Q: What does PET-OMat-S (machine-learned potential) give for trigonal HgCdAsCl (No. 156) (under 0.5 GPa)?
A: The volume per atom is 31.1 Å3/atom.

Task: estimate the DFT (PBEsol) result for orthorhombic VNb₂Ta₂N₅ (No. 44) (under 2 GPa).
Answer: volume per atom 10.1 Å3/atom

Task: estimate the DFT (PBE) result for Ruddlesden-Popper Sr2SnO4 (I4/mmm).
Answer: volume per atom 15.3 Å3/atom

Q: What does PET-OMat-S (machine-learned potential) give for orthorhombic ordered Al₁.₅Ga₀.₅NAs (No. 42)?
A: The volume per atom is 16.3 Å3/atom.

Experiment gives GeTe (Fm-3m) a volume of 27.27 Å³/atom (diffraction).
Q: What does DFT (r2SCAN) give for cubic germanium(II) telluride?
A: The volume per atom is 26.4 Å3/atom.

Task: estimate the PBE+D3(BJ) result for CuPO2H2 (C2/m).
Answer: volume per atom 11.4 Å3/atom

In the lab, unstrained Pt2Si (I4/mmm) shows a volume of 15.49 Å³/atom (diffraction).
Q: What does MACE-MPA-0 (machine-learned potential) give for beta-diplatinum silicide ((0001)-plane biaxial strain: +1.2%)?
A: The volume per atom is 14.9 Å3/atom.

Q: What does PBE+U give for tetragonal Sm₂EuSe₄ (No. 122)?
A: The volume per atom is 25.8 Å3/atom.

Task: estimate the PBE+D3(BJ) result for trigonal ordered Hf₀.₆Zr₀.₄Se₂ (No. 164) ((0001)-plane biaxial strain: +1%).
Answer: volume per atom 24.7 Å3/atom

Q: What does DFT (PBEsol) give for orthorhombic ordered Hf₀.₂₅Zr₀.₂₅Ti₀.₅Se₂ (No. 25)?
A: The volume per atom is 24.8 Å3/atom.

Q: What does DFT (r2SCAN) give for orthorhombic SnZrPb₂O₆ (No. 38) ((100)-plane biaxial strain: -2%)?
A: The volume per atom is 13.9 Å3/atom.

Measurements on CoVSi (Pnma) find a volume of 12.23 Å³/atom (293 K, diffraction).
Task: estimate the DFT (PBEsol) result for cubic CoVSi (No. 216).
Answer: volume per atom 12.9 Å3/atom